Formula	Space group	Case	Functional	Remark	Result	observed
calcite CaCO3	R-3c	+2.25% shear strain between [1-100] and [0001]	PBE	-	strain-induced change in total energy 0.635 meV/atom; shear stress τ 0.706 GPa	-
Mn3AlC	Pm-3m	no spin	r²SCAN	-	DOS within ~0.4 eV of EF 1.505 states/eV per atom	-
La2MgGe2	P4/mbm	-	PBEsol	-	ΔHf -0.79 eV atom⁻¹	-
cubic MoSrO3	Pm-3m	-	PBEsol	-	mean atomic volume 12.3 Å3/atom	-
CaCsI2Br	Pmmm	-1% biaxial strain parallel to (001)	HSE06@PBE	-	computed smallest direct gap 4.843 eV	-
spinel CdIn2Se4	Fd-3m	-	WC	-	computed band gap 0.21 eV	CdIn2Se4 (phase not stated): band gap = 1.55 eV (298 K)
ordered Ta0.5Nb0.5	P4/nmm	-	PBEsol	-	mean atomic volume 17.6 Å3/atom	-
SnSiO4	C2	at 4.5 GPa	GLLB-SC	-	computed smallest direct gap 5.637 eV	-
MnNaSb4	Pnma	-	PBE	-	maximum local spin moment 3.080 μB	-
TaSiGe	F222	-	MS2	-	DOS within ~0.2 eV of EF 0.265 states/eV per atom	-
GeTe	-	nanosheet	PBEsol	without LO-TO splitting	maximum zone-center phonon frequency (no LO-TO splitting) 204 cm⁻¹	-
α-BeSO4	-	-	GW (G0W0 from PBE)	-	computed band gap 10.18 eV	-
ordered Ge0.5625Si0.4375	Pm	-	WC	doubtful: it includes the strain energy of another functional's geometry	ΔHf 0.02 eV atom⁻¹	-
MnPbI4	R-3m	-0.5% biaxial strain parallel to (0001)	LDA+U	-	maximum local spin moment 4.548 μB	-
CoAgAl	I4mm	-	PBEsol	-	a-axis length 2.886 Å; c-axis lattice parameter 9.646 Å; mass density 8.009 g/cc; average nearest-neighbour interatomic distance 2.487 Å	-
Ni3TeO6	R3	-	PBEsol	-	a-axis length 5.069 Å; c-axis lattice parameter 13.74 Å; mass density 6.512 g/cc; average nearest-neighbour interatomic distance 1.987 Å	a = 5.109, c = 13.767 Å (292 K, diffraction)
HfSnS4	P-4m2	-	PBEsol	doubtful	DOS within ~0.2 eV of EF 0.107 states/eV per atom	-
zinc-blende Si0.5Ge0.5	F-43m	-1.5% biaxial strain parallel to (001)	GW (G0W0 from PBE)	-	computed smallest direct gap 2.602 eV	-
CoTiGe	P-62m	-1.5% biaxial strain parallel to (0001)	PBE	-	out-of-plane strain ε⊥ for the (0001) orientation 1.592 %	-
HgS	P63mc	+1% [11-20] uniaxial strain	Stillinger-Weber (force field)	-	mean atomic volume 25.2 Å3/atom	unstrained HgS (F-43m): volume = 25.05 Å³/atom (diffraction)
TaLaSn2O6	R-3	-	MACE-MPA-0+D3(BJ) (machine-learned potential)	-	lowest zone-centre optic mode frequency (negative when imaginary) -70.72 cm⁻¹	-
tetragonal perovskite TiBaO3	-	-	r²SCAN	without LO-TO splitting	maximum zone-center phonon frequency (no LO-TO splitting) 552 cm⁻¹	highest zone-centre phonon = 515 cm⁻¹ (single crystal, Raman)
NiFe4Mn3	C2/m	-	PBE	doubtful	magnetic moment per atom 1.66 μB/atom	-
CrMoN2	P3m1	P3m1 order with 12% unlike pairs	PBE	doubtful	a-axis length 2.791 Å; c-axis lattice parameter 10.86 Å; mass density 7.981 g/cc; average nearest-neighbour interatomic distance 2.086 Å	-